Comparing methods with experiment: highest zone-center phonon (calculated without LO-TO splitting)

layered LiCrO2 (R-3m): calculated: r²SCAN+U 597 cm⁻¹ | expt.: 589 cm⁻¹ (powder, Raman scattering at ambient conditions)
monoclinic Ag3VO4: calculated: r²SCAN 817.7 cm⁻¹; HSE06 873 cm⁻¹; PBEsol 808.3 cm⁻¹ | expt.: 822 cm⁻¹ (powder, 295 K, Raman spectroscopy)
Cs2KMn(CN)6 (P21/c): calculated: r²SCAN 2174 cm⁻¹ | expt.: 2116 cm⁻¹ (powder, infrared absorption)
α-V2O5: calculated: HSE06+D3(BJ) 1114 cm⁻¹; r²SCAN 1055 cm⁻¹; PBEsol 1032 cm⁻¹ | expt.: 996 cm⁻¹ (layered V2O5 (PDF 41-1426), powder, operando Raman spectroscopy); 992 cm⁻¹ (Raman spectroscopy)
Sr2IrO4 (I41/acd): calculated: r²SCAN 702 cm⁻¹ | expt.: 693 cm⁻¹ (layered perovskite (Ruddlesden-Popper n=1), single crystal, 50 K, Raman scattering)
tavorite LiFe(PO4)(OH): calculated: r²SCAN+U 3471 cm⁻¹ | expt.: 3270 cm⁻¹ (powder, FTIR absorption in a KBr pellet)
CS2 (Cmce): calculated: rev-vdW-DF2 1523 cm⁻¹; HSE06+D3 1594 cm⁻¹; rVV10 1508 cm⁻¹ | expt.: 1530 cm⁻¹ (ATR infrared)
NdScO3 (Pnma): calculated: PBE0 675 cm⁻¹; r²SCAN 669 cm⁻¹ | expt.: 667 cm⁻¹ (295 K, polarized Raman)
rhombohedral NdOF (R-3m): calculated: r²SCAN 463 cm⁻¹ | expt.: 431.6 cm⁻¹ (powder, 1.7 K, Raman)
sylvanite (AgAuTe4): calculated: r²SCAN 170 cm⁻¹; PBE 163 cm⁻¹; LDA 171 cm⁻¹ | expt.: 158 cm⁻¹ (300 K, polarized Raman)
Mn3Si2Te6 (P-31c): calculated: r²SCAN+rVV10 481 cm⁻¹ | expt.: 486.7 cm⁻¹ (trigonal P-31c, single crystal, 100 K, polarised Raman)
HfGeTe4 (Cmc21): calculated: r²SCAN+rVV10 229 cm⁻¹ | expt.: 229.3 cm⁻¹ (single crystal, polarized Raman)
monoclinic Ga2S3: calculated: r²SCAN 405 cm⁻¹; LDA 398 cm⁻¹; PBEsol 393 cm⁻¹ | expt.: 411 cm⁻¹ (powder, infrared spectroscopy)
AgCrP2S6 (P2/c): calculated: r²SCAN+rVV10 659 cm⁻¹ | expt.: 654.3 cm⁻¹ (300 K, Raman scattering); 656.8 cm⁻¹ (Raman scattering)
6R-CaSi2 (R-3m): calculated: r²SCAN 449 cm⁻¹ | expt.: 415 cm⁻¹ (layered Zintl phase, powder, Raman spectroscopy)
orthorhombic ZnSb (Pbca): calculated: PBEsol 201.9 cm⁻¹; r²SCAN 196 cm⁻¹; MACE-MPA-0+D3(BJ) (machine-learned potential) 200.1 cm⁻¹ | expt.: 195 cm⁻¹ (orthorhombic, single crystal, infrared reflectivity)